DFT results

| crystal | space group | case | method | result | observed |
|---|---|---|---|---|---|
| WC-type niobium mononitride | - | -2% uniaxial strain along [11-20] | PBE | average volume per atom 10.8 Å³ per atom | unstrained NbN (P-6m2): volume 10.44 Å³/atom (diffraction) |
| zinc-blende Si0.5Ge0.5 | F-43m | - | GFN1-xTB (tight binding) | conduction-band effective mass 0.31 m_e | - |
| Ti2VCN2 | I4mm | - | PBEsol | ab-plane ρ × λ 6.297 10⁻¹⁶ Ω m²; ρλ figure of merit for c-axis transport 17.44 10⁻¹⁶ Ω m²; VRH Poisson's ratio 0.217; longitudinal sound velocity vl (polycrystalline) 10.15 km s⁻¹; transverse elastic wave velocity in the polycrystal 6.104 km s⁻¹; elastic Debye temperature θD 959.9 K | - |
| AuO2Sc | P6_3/mmc | on the lattice of ScAgO2 | PBEsol | ⟨dNN⟩ 2.062 Å; avg. NN distance at the Au site (2 neighbors) 2.046 Å | - |